Simulation summary

Calculations on SrCa3Pb2Sn2O12 (space group P1) with PBEsol yield a static dielectric constant of 25.
Calculations on La1 Si3 Zn1 (space group I-4m2, tetragonal) with PBEsol yield an average DOS within approximately ±0.2 eV of the Fermi level of 0.482 states/eV per atom, an intraband plasma frequency ω_p (isotropic average) of 5.150 eV, an ab-plane unscreened plasma frequency of 5.502 eV, a c-axis Drude plasma frequency of 4.362 eV, an orientation-averaged ρλ product of 12.67 10⁻¹⁶ Ω m² and a basal-plane resistivity scaling figure of merit (ρ_0λ) of 12.12 10⁻¹⁶ Ω m².
With HSE06, we obtain for Nb1 O4 Sr2 (space group I4/mmm, tetragonal) a cell volume per atom of 15 A^3/atom.
Calculations on Hf1 Se2 Te2 Ti1 (space group P3m1, trigonal) with rVV10 yield a bulk modulus B_0 of 32 GPa.
With PET-OMat-S (machine-learned potential), we obtain for Bi1 In2 S6 Sb1 (space group Pm, monoclinic) a bulk modulus B_0 of 32 GPa.
Calculations on TaRhPb (space group F-43m) with PET-OMat-S (machine-learned potential) yield a Voigt–Reuss–Hill shear modulus of 45.89 GPa, a polycrystalline Young's modulus (Hill) of 125.5 GPa, a c11 of 216.0 GPa, a c12 of 129.4 GPa, a c44 of 47.70 GPa and a Voigt-Reuss-Hill Poisson ratio ν_VRH of 0.368.
Calculations on MnGa2SO3 (space group P1) with PBEsol (remark: not the ground state; doubtful) yield a hole effective mass (harmonic mean over directions) of 2.207 mₑ.
Calculations on Mg1 Sb2 Sr2 (space group Cmc2_1, orthorhombic) (-2.4% axial strain along [001] at fixed cross-section) with DD-r2SCANH yield a calculated E_g of 1.6 eV.
Calculations on SrO2 (space group C2/c) with BEEF-vdW yield a cell volume per atom of 16 A^3/atom. In the lab, SrO2 (I4/mmm) shows a volume of 13.76 Å³/atom (diffraction).
Calculations on Ag1 Cu1 Mg1 Zr1 (space group F-43m, cubic) with mBEEF yield an enthalpy of formation of -0.2 eV/atom.
Calculations on Cd5S2Se3 (space group R3m) (-1% biaxial strain in the (0001) plane) with r2SCANh yield a calculated smallest valence-to-conduction band gap at the same k-point of 1.581 eV.
With r²SCAN, we obtain for Ba1 Mg4 Sr1 (space group Imm2, orthorhombic) (in the BaSrAl4 lattice) an average DOS within approximately ±0.2 eV of the Fermi level of 0.696 states/eV per atom, an intraband plasma frequency ω_p (isotropic average) of 3.269 eV and an orientation-averaged ρλ product of 21.74 10⁻¹⁶ Ω m².